compound	space group	system	theory	remark	result	experimental value
CsRbMg2As2	P4mm	-	PBEsol	-	lowest zone-center optical phonon frequency (negative if imaginary) 62.53 cm⁻¹	-
Co₂NiRu₅	I4/mmm	-	MS0	doubtful: it includes the strain energy of another functional's geometry	E_f 0.17 eV/atom	-
ScAuTe2	R-3m	-	BEEF-vdW	-	lowest zone-center optical phonon frequency (negative if imaginary) 42.81 cm⁻¹	-
Mg₂SbN	R3̄m	-	LDA	-	C33 152.1 GPa; C44 15.70 GPa; Hill-averaged Poisson ratio 0.292; longitudinal acoustic velocity (polycrystalline average) 5.367 km/s; speed of sound (shear waves, polycrystal) 2.908 km/s; Debye temperature from elastic constants 381.1 K	-
BeZnTe₂	Pmc2₁	-	r2SCAN	-	Tr(κL)/3 at 300 K 16.46 W/(m K); average lattice thermal conductivity of the isotopically pure crystal at 300 K 17.61 W/(m K)	-
Sc₂AsSe	P4/mmm	-	LDA	-	electronic DOS in a window of about ±0.2 eV centered on the Fermi energy 0.382 states/eV per atom; mean Fermi velocity ⟨vF⟩ 6.368 10⁵ m/s; GH 62.76 GPa; Hill-averaged Young's modulus 155.7 GPa; C11 177.2 GPa; C12 93.44 GPa	-
BSe	R3̄m	+1.6% equibiaxial strain in (0001), other strain components zero	evGW0@r2SCAN	doubtful: a control may not isolate what it is meant to, or may not be quite as described	theoretical lowest direct bandgap 4.126 eV	-
MnFe2ZnN	P4/mmm	-1% biaxial strain in the (110) plane	r2SCAN+rVV10	-	electronic DOS in a window of about ±0.2 eV centered on the Fermi energy 0.490 states/eV per atom; spin polarisation near the Fermi level -65.96 %; highest spin moment of any atom 3.158 Bohr magnetons; strain-induced change in total energy 2.415 meV atom⁻¹; average in-plane stress (tensile positive) -3.273 GPa	-
Mg₂RuPtCu₄	I4/mmm	-	SevenNet-l3i5 (machine-learned potential)	without LO-TO splitting	top zone-centre optical mode 317 cm⁻¹	-
IrPdGe	P6̄2m	-	SevenNet-l3i5 (machine-learned potential)	-	E_f -0.32 eV/atom	-
Ba₂Mg₃Ge	R3̄m	-	PBEsol	-	bulk modulus 30 GPa	-
AlSiCN	P3m1	-0.8% uniaxial strain along [11-20]	HSE06	-	theoretical Eg 4.42 eV	-
Ag₈Ga	I4/mmm	-	LDA	doubtful: it includes the strain energy of another functional's geometry	E_f 0.01 eV/atom	-
LaYIr₂B₂N₂	P4mm	-	r2SCAN	-	bulk resistivity at room temperature 35.7 μΩ-cm	-
L12-ordered Au₃Cu	-	-	r2SCAN	-	mean atomic volume 16.1 Å^3/atom	volume 17.07 Å³/atom (diffraction)
Ca₆Mg₂N	Fm3̄m	-	r2SCAN	-	Hill-averaged Poisson ratio 0.280; longitudinal acoustic velocity (polycrystalline average) 5.138 km/s; speed of sound (shear waves, polycrystal) 2.841 km/s; Debye temperature from elastic constants 301.0 K	-
Ti₂Se	P6₃/mmc	same cell size and shape as Hf₂Se	r2SCAN	-	theoretical Eg 0.00 eV	-
Ga₂SiTe	I4̄2d	+2% strain applied along the [001] axis	r2SCAN	-	strain-induced change in total energy 2.277 meV atom⁻¹; longitudinal stress in uniaxial tension (+) or compression (−) 1.434 GPa	-
Cd₄SSe₃	R3m	+1% isotropic strain within the (0001) plane	PBEsol	-	mean atomic volume 27.5 Å^3/atom	-
Ag₂InSn₃	Fmm2	-	PET-OMat-S (machine-learned potential)	-	E_f -0.03 eV/atom	-
BaMg₂SeS₂	Immm	-	optB88-vdW	-	E_f -1.76 eV/atom	-
SnHfSi2O8	Cmm2	-	TASK	-	theoretical lowest direct bandgap 4.312 eV	-
MgMn₂Hg₂Te₅	Imm2	same cell size and shape as MgCd₂Hg₂Te₅	AM05+U	-	highest spin moment of any atom 4.585 Bohr magnetons	-
Al₅Bi₂AsSb₂	R3m	-	r2SCAN	-	CBM effective mass 0.09 m0	-
YGa₆AlN₈	P4̄2m	-	HISS+SOC	-	theoretical lowest direct bandgap 4.097 eV	-
RbScIn₂I₆	R3	-	PBEsol	doubtful	CBM effective mass 3.49 m0	-
CsNa₂InCl₆	R3	-	B3PW91	-	mean atomic volume 30.4 Å^3/atom	-
TaNiCo₂Cu₂	Imm2	-	LDA	doubtful: it includes the strain energy of another functional's geometry	energy relative to the composition-weighted average of TaNiCu₄ and TaNiCo₄ in their F4̄3m forms 40.82 meV atom⁻¹	-
AgZnSbO4	I-4	on the lattice of AgZnPO4	HSE06	-	theoretical lowest direct bandgap 2.239 eV	-
TiNiCuAl	F4̄3m	-	PBEsol	-	C44 109.0 GPa; direction-averaged Drude plasma frequency 3.282 eV; product of resistivity and electron mean free path, averaged over directions 15.75 10⁻¹⁶ Ω m²; Hill-averaged Poisson ratio 0.320; longitudinal acoustic velocity (polycrystalline average) 6.317 km/s; speed of sound (shear waves, polycrystal) 3.254 km/s	-
SrPdSi₃	I4mm	-	rev-vdW-DF2	-	electronic DOS in a window of about ±0.2 eV centered on the Fermi energy 0.334 states/eV per atom	-
Hg₂Zn₃Se₂Te₃	R3m	-	M06-SX	-	theoretical lowest direct bandgap 0.377 eV	-